{"compound": "In2TeSe", "space_group": "R3m", "system": "sheet, 3 layers", "method": "PBE+D4", "remark": "doubtful", "E_vac − E_CBM [eV]": 4.30}
{"compound": "monoclinic InSe", "system": "2D sheet, 3-layer stack", "method": "PBE+D3(BJ)", "ionisation energy [eV]": 5.47}
{"compound": "VWSi4", "space_group": "C2/m", "system": "(110) surface, 11.7-Å-thick slab", "method": "GGA-PBEsol", "work function [eV]": 5.00}
{"compound": "MgHg2", "space_group": "I4/mmm", "system": "(100) surface, 9.8-Å-thick slab", "method": "DFT-LDA", "remark": "doubtful", "electronic DOS in a window of about ±0.2 eV centered on the Fermi energy [states/eV per atom]": 0.433}
{"compound": "Ir3Pt", "space_group": "Pmmn", "method": "GGA-PBEsol", "volume per atom [Å3/atom]": 14.3}
{"compound": "ZrTiCu2", "space_group": "P4/mmm", "method": "MACE-MPA-0 (machine-learned potential)", "G_Hill [GPa]": 27.52, "polycrystalline Young's modulus (Hill) [GPa]": 75.97, "C11 [GPa]": 116.2, "C12 [GPa]": 105.8, "C13 [GPa]": 93.16, "C33 [GPa]": 136.5}
{"compound": "SnGe3Si2N8", "space_group": "Pm", "system": "neutral N vacancy (V_N) (site 1 of 8), 28 atoms per supercell", "method": "LAK", "calculated max. energy gap near EF [eV]": 0.606, "calculated highest occupied to lowest unoccupied eigenvalue gap [eV]": 0.152}
{"compound": "scrutinyite-type SnO2", "system": "(001) surface, 13.1-Å-thick slab", "method": "LAK", "calculated band gap Eg [eV]": 1.18, "lab value": "SnO2 (Pbcn): band gap 3.74 eV (film, optical transmission)"}
{"compound": "WMoS4", "system": "neutral S-on-W antisite in a sheet, 36-atom cell", "method": "GGA-PBE", "thickness d from the bottommost to the topmost atom [Å]": 3.157, "mean outward displacement of first-shell atoms from the defect site [Å]": 0.067, "largest host-atom relaxation distance [Å]": 0.111}
{"compound": "Zr3N4", "space_group": "I41/amd", "method": "r2SCANh", "calculated max. energy gap near EF [eV]": 1.607, "calculated highest occupied to lowest unoccupied eigenvalue gap [eV]": 1.607, "lab value": "Zr3N4 (cubic Th3P4 type, I-43d): band gap 1.6 eV (direct; spectroscopy combined with theory, soft X-ray spectroscopy)"}
{"compound": "rhombohedral Bi", "space_group": "R-3m", "method": "GGA-PBEsol", "electronic DOS in a window of about ±0.2 eV centered on the Fermi energy [states/eV per atom]": 0.107}
{"compound": "YIn3", "system": "(111) surface slab, around 10 Å in thickness", "method": "GGA-PBEsol", "cell parameter a [Å]": 6.439, "mean NN distance [Å]": 3.162, "thickness d from the bottommost to the topmost atom [Å]": 8.227}
{"compound": "Y2Mn2AlSb", "space_group": "Amm2", "system": "(010) surface, 5.9-Å-thick slab", "method": "GGA-PBEsol", "mean NN distance [Å]": 2.688, "film thickness t from the outermost nuclear positions [Å]": 4.431, "shortest interatomic distance [Å]": 2.462}
{"compound": "InGa3Te4", "space_group": "P3m1", "system": "neutral interstitial Te (Te_i), pure-element reservoirs, 32-atom supercell", "method": "PBE+D3", "remark": "doubtful: it includes the strain energy of another functional's geometry", "E_f [eV]": 1.54}
{"compound": "ZrTiTe4", "space_group": "P2/m", "system": "Al substituting for Ti (Al_Ti), sublattice concentration 1/4", "method": "PBE+D3(BJ)", "cell parameter a [Å]": 6.429, "b lattice parameter [Å]": 3.827, "c lattice constant [Å]": 6.643, "avg. dopant–NN distance (6 neighbors) [Å]": 2.798, "per-atom volume change ΔV/V0 [%]": 1.726}
{"compound": "WZ InAs", "system": "(10-10) surface, 14.9-Å-thick slab", "method": "HSE", "E_vac − E_CBM [eV]": 4.16, "lab value": "InAs (cubic, F-43m): electron affinity 4.9 eV"}
{"compound": "ScZnInO4", "space_group": "R3m", "system": "(11-20) surface, 3.4-Å-thick slab", "method": "GGA-PBEsol", "ionisation energy [eV]": 6.02}
{"compound": "Ge2SSe", "system": "neutral Se vacancy (V_Se) in a sheet, 32 atoms per supercell", "method": "HSE06@PBE", "calculated max. energy gap near EF [eV]": 1.322, "calculated highest occupied to lowest unoccupied eigenvalue gap [eV]": 1.322}
{"compound": "Zr2AlN MAX phase", "system": "neutral N vacancy (V_N), pure-element reservoirs, 32-atom supercell", "method": "MACE-MPA-0 (machine-learned potential)", "E_f [eV]": 4.06}
{"compound": "rutile-type CrO2", "system": "(100) surface, 4.4-Å-thick slab", "method": "GGA-PBEsol", "mean NN distance [Å]": 1.778, "film thickness t from the outermost nuclear positions [Å]": 3.858, "shortest interatomic distance [Å]": 1.773}
{"compound": "Al5P2As3", "space_group": "I-4m2", "system": "(100) surface, 4.0-Å-thick slab", "method": "GGA-PBEsol", "E_vac − E_CBM [eV]": 3.73}
{"compound": "AlVC2", "space_group": "P6_3mc", "system": "N substituting for C (N_C) (next to 1 Al and 3 V), 6.25% N-doped", "method": "GGA-PBE", "remark": "doubtful", "net spin magnetisation per cell [μ_B]": 0.250, "maximum site-projected spin moment [μ_B]": 0.070}
{"compound": "PtSeTe", "space_group": "P3m1", "system": "As substituting for Se, 1 in 9", "method": "rev-vdW-DF2", "remark": "doubtful: it includes the strain energy of another functional's geometry", "substitution energy E_sub [eV]": 0.18}
{"compound": "CaPd2As2", "space_group": "I4/mmm", "method": "PET-OMat-S (machine-learned potential)", "volume per atom [Å3/atom]": 19.5}
{"compound": "CrSb2", "space_group": "Pnnm", "method": "r²SCAN", "remark": "not the ground state", "calculated band gap Eg [eV]": 0.00, "lab value": "band gap 0.14 eV (200 to 260 K, thermal gap, resistivity versus temperature)"}
{"compound": "MnCr2O4", "space_group": "F-43m", "system": "neutral O vacancy (V_O) (site 2 of 2), 28 atoms per supercell", "method": "GGA-PBEsol", "net spin magnetisation per cell [μ_B]": 24, "maximum site-projected spin moment [μ_B]": 3.788}
{"compound": "HfSiC2", "space_group": "P3m1", "system": "P substituting for C (P_C) (next to 1 Si), sublattice concentration 1/16", "method": "PBE0", "calculated highest occupied to lowest unoccupied eigenvalue gap [eV]": 1.034, "net spin magnetisation per cell [μ_B]": 1, "maximum site-projected spin moment [μ_B]": 0.135}
{"compound": "Ga4TeSeS2", "space_group": "Pm", "method": "rSCAN", "harmonic mean of the directional hole effective masses [m_e]": 0.762}
{"compound": "TaNb3N4O4", "space_group": "Cm", "method": "MACE-MPA-0 (machine-learned potential)", "volume per atom [Å3/atom]": 14.1}
{"compound": "HfTiH2", "space_group": "Pm", "method": "revPBE", "remark": "doubtful: it includes the strain energy of another functional's geometry", "heat of formation [eV atom⁻¹]": -0.29}
{"compound": "CaCdGeP2", "space_group": "P63mc", "system": "Au substituting for Cd, 1 in 6", "method": "PBE+D3", "remark": "doubtful", "net spin magnetisation per cell [μ_B]": 0.000, "maximum site-projected spin moment [μ_B]": 0.000}
{"compound": "CuCrBr4", "space_group": "P2/m", "method": "r²SCAN", "electronic DOS in a window of about ±0.4 eV centered on the Fermi energy [states/eV per atom]": 0.585, "spin polarization P close to the Fermi level [%]": 78.92, "maximum site-projected spin moment [μ_B]": 3.061}